rhombohedral Mo4N3 [R-3m]
functional: r2SCAN
V/N: 10.9 A^3/atom

L1₂-ordered Pd3Ag, -0.75% biaxial strain in the (001) plane
functional: MACE-MPA-0 (machine-learned potential)
V/N: 15.9 A^3/atom

tetragonal NbWRu6Si4 [I4/mmm], +1% uniaxial strain along [001]
functional: HSE06
V/N: 13.1 A^3/atom

trigonal TiMoGeC3 [P3m1]
functional: PBEsol
V/N: 12.5 A^3/atom

rhombohedral niobium arsenide (NbAs) [R3m]
functional: LAK
V/N: 18.6 A^3/atom
experiment: NbAs (I41md): volume = 17.39 Å³/atom (diffraction)

orthorhombic VHfTaC3 [Imm2]
functional: AM05
V/N: 10.7 A^3/atom

rhombohedral LaTlSeTe [R3m]
functional: r2SCAN
V/N: 35.3 A^3/atom

orthorhombic In4AlN4As [Imm2]
functional: PBEsol
V/N: 16.5 A^3/atom